DFT results

Mn4P3 (C2/m), at 6 GPa; PBEsol (remark: doubtful: the cells may be in different spin or electronic states, so their differences needn't come from the stated change); net magnetic moment μ: 0.41 μB per atom
HfGeSn2Se8 (P-1); rVV10; N(E) within ~0.4 eV of EF: 0.524 states/eV per atom
zirconium monosulfide (P4/nmm), -3% biaxial strain in the (110) plane; r2SCAN; unit-cell parameter a: 3.564 angstrom; cell parameter along the c axis: 5.394 angstrom; theoretical density: 5.982 g cm⁻³; nearest-neighbor distance averaged over all atoms: 2.540 angstrom; smallest first-neighbour distance of sulfur: 2.540 angstrom; maximum distance from S to its first-shell neighbors: 2.752 angstrom [lab value: unstrained ZrS (P4/nmm): a = 3.55, c = 6.31 Å (diffraction)]
In2Ti2O7 (C2/m), -2% biaxial strain in the (001) plane; HSE06; average volume per atom: 13.4 Å³ per atom
HfSnS3Se (Cm); rev-vdW-DF2; average volume per atom: 23.7 Å³ per atom
Ti6CSe2 (C2/m), -2.4% biaxial strain in the (001) plane; PBEsol; average volume per atom: 14.1 Å³ per atom
SrAg2 (P6/mmm); PET-OMat-S (machine-learned potential); GH: 15.45 GPa; E_VRH: 40.60 GPa; C11: 70.31 GPa; C12: 43.51 GPa; C13: 22.66 GPa; C33: 37.78 GPa
MnFeNi4Ga2 (P4/mmm), +1% uniaxial strain along [001]; AM05; net magnetic moment μ: 0.95 μB per atom
AgAuAl (Amm2); PET-OMat-S (machine-learned potential); maximum phonon frequency at Γ (simulation cell): 247.9 cm^-1; total-energy difference E − E(ordered Fmm2): 7.102 meV atom⁻¹
RbAg3I6 (Cmmm), at 1.5 GPa; PET-OMAD-S (machine-learned potential); average volume per atom: 33.4 Å³ per atom
ordered ScHf2.5Zr0.5N4 (I4/mmm), at 6 GPa; vdW-DF3-opt2; N(E) within ~0.4 eV of EF: 0.282 states/eV per atom
Zr4SnC2Sb (P-6m2), at 6 GPa; PBEsol; N(E) within ~0.2 eV of EF: 0.440 states/eV per atom